{"formula": "MgYNiCu", "sg": "F-43m, no. 216", "xc": "DFT-PBEsol", "remark": "without LO-TO splitting", "highest zone-center phonon [cm⁻¹]": 250}
{"formula": "Pb2Ti4O9F2", "sg": "C2/m, no. 12", "case": "neutral Va(Pb) center, supercell size: 34 atoms", "xc": "HISS", "remark": "doubtful", "computed widest gap near the Fermi level [eV]": 2.713, "measured": "undoped Pb2Ti4O9F2 (C2/m): optical gap = 3.0 eV (at an unstated temperature, by diffuse reflectance spectroscopy)"}
{"formula": "Sr6SeTe5", "sg": "C2/m, no. 12", "xc": "DFT (r2SCAN)", "lattice constant a [Å]": 8.130, "lattice constant b [Å]": 14.08, "lattice constant c [Å]": 8.126}
{"formula": "MgYHgTl(110) surface", "sg": "F-43m, no. 216", "case": "film thickness 12.7 Å", "xc": "SevenNet-0 (machine-learned potential)", "surface energy [J/m²]": 0.5}
{"formula": "Mn2ZrGe2", "case": "(100)-oriented film, thickness ≈ 8 Å, indices referred to the ordered cell, Ni substituted for the outermost Mn", "xc": "DFT (r2SCAN)", "magnetic moment [μB per atom]": 0.7}
{"formula": "Cu3Zn(111) surface", "sg": "Pm-3m, no. 221", "case": "film thickness 4.2 Å", "xc": "MVS", "remark": "doubtful", "work function [eV]": 4.5}
{"formula": "In3Ga3N4As2", "sg": "Cm, no. 8", "case": "neutral Va(In) center (next to 1 N), 36-site supercell, all Δμ = 0 relative to the elemental phases", "xc": "rev-vdW-DF2", "remark": "doubtful: it includes the strain energy of another functional's geometry", "formation energy [eV]": -0.6}
{"formula": "TiS3", "sg": "P21/m", "case": "Ir substituting for Ti, 1 in 8", "xc": "HSE06+D3(BJ)", "substitution energy [eV]": 5.2}